Calculated properties

Within MACE-MPA-0 (machine-learned potential), Al5NP2As2 (R3m) is found to have a bulk modulus of 91 GPa.
Within r2SCAN meta-GGA, KLaRuO4 (I4mm) is found to have a volume of 14 Å³ per atom.
SnZnO2 (C2/m) was studied in GGA-PBE, where its formation energy equals -1.0 eV per atom.
Mo7Ag (C2/m) was studied in PET-OMat-S (machine-learned potential), where its shear modulus (Hill average) equals 84.84 GPa and its Young's modulus (Hill average) equals 226.1 GPa.
Within SevenNet-l3i5 (machine-learned potential), PbNi3SnS2 (R-3m) is found to have a lowest optical phonon at the zone centre (negative if imaginary) of 55.92 cm⁻¹.
ordered W0.5Mo0.5 (R-3m) was studied in GGA-PBEsol, where its density equals 14.56 g/cm³, its mean distance to the nearest neighbour equals 2.699 Å, its lattice constant a equals 2.974 Å, its lattice constant c equals 12.50 Å and its mean distance from the W site to its 6 nearest neighbours equals 2.699 Å.
Within GGA-PBE, PrCr2B2 (Fddd) is found to have a lattice constant a of 6.494 Å, a lattice constant b of 9.335 Å and a lattice constant c of 9.364 Å.
Within revTPSS, ScZnAlC2 (P-4m2) (external pressure of 4.5 GPa) is found to have a calculated band gap of 0.4 eV.
Within PET-OMat-S (machine-learned potential), FeTe (P6_3/mmc) is found to have a formation energy of 0.2 eV per atom.
Within vdW-DF-cx, Al3NPAs (P3m1) (-1.5% uniaxial strain along [0001]) is found to have an energy relative to the unstrained cell of 1.842 meV/atom and a uniaxial stress, positive in tension of -2.455 GPa.
In2GaAs2Sb (P-3m1) was studied in MACE-MPA-0 (machine-learned potential), where its shear modulus (Hill average) equals 20.73 GPa, its Young's modulus (Hill average) equals 55.42 GPa, its elastic constant C11 equals 81.90 GPa, its elastic constant C12 equals 39.87 GPa, its elastic constant C13 equals 46.68 GPa and its elastic constant C33 equals 79.03 GPa.
MgZrN2 (R-3m) was studied in PET-OMat-S+D3(BJ) (machine-learned potential), where its shear modulus (Hill average) equals 130.9 GPa, its Young's modulus (Hill average) equals 318.1 GPa, its elastic constant C11 equals 430.8 GPa, its elastic constant C12 equals 99.53 GPa, its elastic constant C13 equals 71.39 GPa and its elastic constant C33 equals 339.5 GPa.
ordered Rb3Ga0.5Al0.5O3 (Cm) (-2.4% (001) biaxial strain) was studied in GGA-PBE, where its lattice constant a equals 7.218 Å, its lattice constant b equals 11.40 Å, its lattice constant c equals 7.119 Å, its density equals 4.114 g/cm³, its mean distance to the nearest neighbour equals 2.240 Å and its shortest distance from O to its first shell of neighbours equals 1.779 Å.
Pd2Au3Cd2Si3 (P2/m) (at the lattice parameters of Pd2Au3In2Si3) was studied in GGA-PBEsol, where its calculated band gap equals 0.0 eV.
A sheet of BiSBr (-1.5% biaxial strain in its plane) was studied in HSEsol (remark: doubtful: the k-points may have missed a band edge, or a crossing of bands), where its calculated smallest direct gap equals 2.621 eV.
Within MACE-MPA-0 (machine-learned potential), K3TaNb2O9 (Cm) ((100) biaxial strain, ε∥ = +2%, ε⊥ = 0) is found to have an energy relative to the unstrained cell of 7.746 meV/atom and a mean in-plane stress, positive in tension of 4.295 GPa.
Within GGA-PBE, high-temperature clinoenstatite (MgSiO3) (C2/c) (remark: doubtful: it includes the strain energy of another functional's geometry) is found to have an energy relative to the C2/m structure of -245.2 meV/atom.
Within GGA-PBE, ordered ZnSn0.5Si0.5O3 (R3) (+1% (0001) biaxial strain) is found to have an electron effective mass of 0.23 electron masses.
Within GGA-PBEsol, MoPt5 (Cm) is found to have a formation energy of -0.2 eV per atom.
Within r2SCAN meta-GGA, Nb4CAs3 (P3m1) is found to have a density of 7.855 g/cm³, a mean distance to the nearest neighbour of 2.501 Å, a lattice constant a of 3.348 Å, a lattice constant c of 26.50 Å and a mean distance from the As site to its 6 nearest neighbours of 2.634 Å.
In experiments on unstrained Pt2Si (I4/mmm), the volume is 15.49 Å³/atom (diffraction). beta-Pt2Si (+3% uniaxial strain parallel to [1-100]) was studied in MACE-MPA-0 (machine-learned potential), where its volume equals 15 Å³ per atom.
MoSiC2 (P63mc) (+2% uniaxial strain along [0001]) was studied in GGA-PBEsol, where its density of states within about 0.2 eV of the Fermi level equals 0.452 states/eV per atom, its energy relative to the unstrained cell equals 5.138 meV/atom and its uniaxial stress, positive in tension equals 7.523 GPa.
A free-standing 2D crystal of ordered Sn0.5Ge0.5Sb2Te4 (uniaxially strained in-plane by +1.6%, normal to a shortest lattice vector) was studied in HSE06 hybrid DFT (remark: doubtful: the step to a band edge, which was taken from another method's bands, may not hold here), where its calculated smallest direct gap equals 0.466 eV.
Within PET-OMat-S (machine-learned potential), Y3Ti3Al2C2 (P4mm) is found to have a formation energy of -0.4 eV per atom.